First-principles data

compound & space group & case & theory & remark & result & lab value \\
\hline
1T-NbSe2 & P-3m1 & +2.4% uniaxial strain along [11-20] & rVV10 & - & average DOS within approximately ±0.2 eV of the Fermi level 0.675 states/eV per atom; avg. Fermi velocity v$_F$ 4.051 10⁵ m/s; strain energy E$_s$ 4.149 meV/atom; σ (uniaxial, tension positive) 2.391 GPa & - \\
TiBiO$_3$ & #167 & - & r2SCAN+rVV10 & doubtful: it includes the strain energy of another functional's geometry & formation energy per atom -2.29 eV per atom & - \\
C$_{14}$H$_{14}$PtO$_{16}$ & #2 & - & rVV10 & - & theoretical bandgap 1.58 eV & - \\
Sr$_2$TeSe$_2$ & #139 & - & M08-HX & - & theoretical min. direct gap 4.494 eV & - \\
Pt5NiAu4 & P4/mmm & - & PET-OMat-S (machine-learned potential) & - & bulk modulus B$_0$ 185 GPa & - \\
Cd3HgSSe3 & Pm & - & Stillinger-Weber (force field) & - & V/N 27.0 A^3/atom & - \\
YCoC & P42/mmc & - & r2SCAN meta-GGA & - & unit-cell parameter a 3.634 Å; lattice parameter c 6.911 Å; ρ 5.816 g/cm3; mean nearest-neighbor separation 2.047 Å & a = 3.65 Å (X-ray powder diffraction) \\
Rb$_2$CdSi & #63 & - & GGA-PBEsol & - & formation energy per atom 0.00 eV per atom & - \\